NaCl-type CrC, -3% biaxial strain in the (001) plane by WC => net moment 0.00 μB/atom
tetragonal Fe3Pt (P4/mmm, no. 123) by OFR2 => net moment 2.18 μB/atom; vs expt.: Fe0.75Pt0.25 (Pm-3m): saturation moment per atom = 2.15 μB
rhombohedral HfTi2Cr2N5 (R3m, no. 160), R3m order with 20% unlike pairs by r²SCAN => net moment 0.52 μB/atom
orthorhombic CrAl2 (Pnma, no. 62), spins alternating (010) planes by GGA-PBEsol => net moment 0.00 μB/atom
rhombohedral BaNiTe2O8 (R-3, no. 148) by HSE06 => net moment 0.17 μB/atom
CrCl3 (Pm-3m) by r²SCAN (remark: not the ground state) => net moment 0.75 μB/atom; vs expt.: CrCl3 (R-3): saturation moment per atom = 0.72 μB (in a saturating field, magnetometry)
MnFe2Al3 (Cmmm), at 6 GPa by LDA => net moment 0.48 μB/atom
orthorhombic CuCo5 (Cmmm, no. 65) by LDA => net moment 1.30 μB/atom
rhombohedral Cu4Co8Sn3Si (R-3m, no. 166), at 4 GPa by r²SCAN => net moment 0.46 μB/atom
FeCSi (C2/m), spins alternating (010) planes by GGA-PBEsol => net moment 0.00 μB/atom
GdCu2 (Imma), +3% biaxial strain in the (001) plane by vdW-DF2 => net moment 2.37 μB/atom
Ru3Co2Rh3 (Pmm2), at 7.5 GPa by GGA-PBEsol (remark: doubtful) => net moment 0.23 μB/atom